Crystal, Symmetry, Case, Functional, Remark, Result, experiment
Y6Sb3Te2Se, "C2/m, No. 12", -, HSE06, -, atomic volume 28 Å^3/atom, -
BP, "P-6m2, No. 187", uniaxial strain ∥ [1-100]: -3%, r2SCAN+rVV10, -, atomic volume 16 Å^3/atom, unstrained BP (F-43m): volume 11.77 Å³/atom (diffraction)
NbInTlRbTe4, "I222, No. 23", -, PET-OMat-S (machine-learned potential), without LO-TO splitting, highest optical phonon frequency at Γ 261 cm⁻¹, -
HfZnLa2O6, "R-3, No. 148", lattice fixed to that of La2ZnPtO6, RS-DDH, -, "calculated direct gap E_g,dir 6.231 eV", -